Computed values

## ThMn3NiP12 [R-3]
DFT (r2SCAN) results
V/N: 14.3 A^3/atom

## CaB2C16 [Cm]
DFT (r2SCAN) results
V/N: 11.5 A^3/atom

## Tl5VO5 [P1], no spin
r2SCAN+rVV10 results
V/N: 20.2 A^3/atom

## Bi3PbTl4 [Pmm2, no. 25]
DFT (r2SCAN) results
V/N: 31.8 A^3/atom

## InNb6Si [Pm-3, no. 200]
DFT (r2SCAN) results
V/N: 17.6 A^3/atom

## MnO3Si clinopyroxene
r2SCAN+U results
V/N: 11.5 A^3/atom
experiment: volume = 11.39 Å³/atom (diffraction)

## PtTe4 [R-3m, no. 166]
r2SCAN+rVV10 results
V/N: 26.8 A^3/atom

## LaMoO6SrV [P21, no. 4]
DFT (r2SCAN) results
V/N: 12.3 A^3/atom

## Ba3Mo2O8 [C2/c, no. 15]
r2SCAN+U results
V/N: 17.0 A^3/atom

## AlP5Sc4 [I4/m, no. 87]
DFT (r2SCAN) results
V/N: 18.4 A^3/atom

## CuHg3Pd5 [I4mm, no. 107]
DFT (r2SCAN) results
V/N: 16.3 A^3/atom

## OsPrReSi2 [I-4m2, no. 119]
DFT (r2SCAN) results
V/N: 17.8 A^3/atom

## CdF2 [P42/mnm, no. 136]
DFT (r2SCAN) results
V/N: 15.3 A^3/atom
experiment: CdF2 (Fm-3m): volume = 13.03 Å³/atom (diffraction)

## As4BeGa2Sn [I-42m, no. 121]
DFT (r2SCAN) results
V/N: 22.5 A^3/atom

## GaNiO3 [P-1, no. 2]
r2SCAN+U results
V/N: 9.4 A^3/atom

## BaCuNd3Te4 [R3m, no. 160]
DFT (r2SCAN) results
V/N: 32.2 A^3/atom